Compound; Symmetry; Method; Result; experiment
InNbO4; P2/c; DFT-LDA; mean atomic volume 11.7 Å^3/atom; volume 11.96 Å³/atom (diffraction)
AlOCl; Pmmn; HSE06+D3; mean atomic volume 14.5 Å^3/atom; volume 16.71 Å³/atom (diffraction)
Na6Si3OS8; P21/c, no. 14; r2SCAN+D3; E_f -1.40 eV/atom; -
chalcopyrite ZnGeP2; I-42d; DFT-LDA; static dielectric constant 13.8; static permittivity 11.48 (chalcopyrite)